DFT results

GGA-PBEsol run on Sr2BN2Br (space group R-3m) finished: volume per atom = 21.2 A^3/atom
WC run on NbReB (space group Fmmm) finished: theoretical band gap = 0.00 eV
GGA-PBE run on CuCrAsI (space group R3m), +1% biaxial strain in the (0001) plane finished: total magnetic moment per atom = 0.75 Bohr magnetons per atom
SevenNet-0 (machine-learned potential) run on Fe2MnNi5 (space group Pmmm) (remark: without LO-TO splitting) finished: maximum zone-center phonon frequency (no LO-TO splitting) = 271 cm^-1
PET-OMat-S (machine-learned potential) run on C15 TaV2, -1.6% uniaxial strain along [111] finished: volume per atom = 15.1 A^3/atom; vs experiment: unstrained TaV2 (Fd-3m): volume = 15.29 Å³/atom (diffraction)
GGA-PBE run on Li2CoGeO4 (space group P2/m), +2% uniaxial strain along [010], other dimensions held finished: largest atomic spin magnetic moment = 2.549 μ_B, strain-induced change in total energy = 3.247 meV atom⁻¹, σ (uniaxial, tension positive) = 5.859 GPa
RPBE run on HfSeTe, isolated sheet finished: E_vac − E_VBM = 4.73 eV
r²SCAN run on PbCdSSe (space group P6_3mc) finished: me* = 0.31 m₀
SevenNet-0 (machine-learned potential) run on MgRu2 (space group Fd-3m) finished: volume per atom = 16.1 A^3/atom
r²SCAN run on PbMgS2 (space group I4/mcm) finished: theoretical density = 5.592 g/cm3, average nearest-neighbor distance = 2.648 angstrom, a = 7.256 angstrom, unit cell dimension c = 6.670 angstrom, ⟨d⟩ from the Mg site to its 4 NNs = 2.482 angstrom
GGA-PBE run on Pd4GeSi (space group P-6m2), at 3 GPa finished: a = 4.239 angstrom, unit cell dimension c = 5.636 angstrom, theoretical density = 9.964 g/cm3, average nearest-neighbor distance = 2.558 angstrom, shortest Si nearest-neighbour distance = 2.447 angstrom, maximum distance from Si to its first-shell neighbors = 2.447 angstrom
MACE-MPA-0 (machine-learned potential) run on Ga2AlP2As (space group I-4m2) finished: bulk modulus B = 82 GPa
GGA-PBE run on MgCdZnS3 (space group P3m1), +2.4% biaxial strain in the (0001) plane finished: theoretical band gap = 1.58 eV
PBE+SOC run on GeS, isolated sheet (remark: doubtful: it relaxed to a cell whose proportions differ from the given one's by over 8%) finished: me* = 0.30 m₀
GGA-PBEsol run on Sr2TiZrO6 (space group I4/m) (remark: doubtful: it includes the strain energy of another functional's geometry) finished: formation energy = -3.32 eV/atom
PBE+D4 run on In2GaAs3 (space group I-4m2) (remark: without LO-TO splitting) finished: maximum zone-center phonon frequency (no LO-TO splitting) = 237 cm^-1
RPBE run on MoSi2-type Hf2Cu (space group I4/mmm), -1.2% uniaxial strain along [001] finished: theoretical band gap = 0.00 eV
DFT-LDA run on Al5P3As2 (space group R3m), on the lattice of Ga5P3As2 finished: theoretical band gap = 1.18 eV
optB86b-vdW run on Al2Ni (space group Fm-3m) finished: volume per atom = 15.1 A^3/atom
GGA-PBEsol run on Pt2Si (space group P-62m), +2.4% uniaxial strain along [0001] finished: density of electronic states g(E) within roughly 0.2 eV on either side of the Fermi level = 0.215 states/eV per atom
PBEsol+SOC run on CsCl-type RhIn (space group Pm-3m) finished: density of electronic states g(E) within roughly 0.2 eV on either side of the Fermi level = 0.583 states/eV per atom
GGA-PBEsol run on Pd5NiGe3 (space group Amm2), +1.2% uniaxial strain along [010] finished: volume per atom = 14.3 A^3/atom
r²SCAN run on Cu4ICl3 (space group P-43m), -3% biaxial strain in the (111) plane finished: directional harmonic mean hole mass ⟨1/mh*⟩⁻¹ = 0.847 m₀, strain-induced change in total energy = 8.563 meV atom⁻¹, average in-plane stress (tensile positive) = -1.946 GPa
SevenNet-0 (machine-learned potential) run on MgHfO3 (space group C2/m) (remark: without LO-TO splitting) finished: maximum zone-center phonon frequency (no LO-TO splitting) = 772 cm^-1
PET-OMat-S+D3(BJ) (machine-learned potential) run on As2Se3 (space group C2/m), +1% biaxial strain in the (100) plane finished: min. optical phonon freq. at Γ (imag. as negative) = 56.08 cm^-1
HSE run on CrOBr, isolated sheet, on the lattice of CrOCl finished: largest atomic spin magnetic moment = 2.904 μ_B
HSEsol run on wurtzite ZnO finished: theoretical smallest direct gap = 2.307 eV; vs experiment: band gap = 3.3 eV (hexagonal)
PBE+D3(BJ) run on Mo4S4Se3Te (space group P3m1) finished: formation energy = -0.76 eV/atom
r²SCAN run on Li2FeO3 (space group Cmc2_1) finished: total magnetic moment per atom = 0.00 Bohr magnetons per atom
PET-OMat-S (machine-learned potential) run on Li2Pt7Pd7 (space group Cm), -1.6% biaxial strain in the (010) plane finished: strain-induced change in total energy = 6.485 meV atom⁻¹, average in-plane stress (tensile positive) = -4.387 GPa
GGA-PBEsol run on BaAg2O2 (space group P-3m1) finished: theoretical band gap = 0.00 eV
DFT-LDA run on TiSiC2 (space group P3m1), on the lattice of HfSiC2 finished: directional harmonic mean hole mass ⟨1/mh*⟩⁻¹ = 0.661 m₀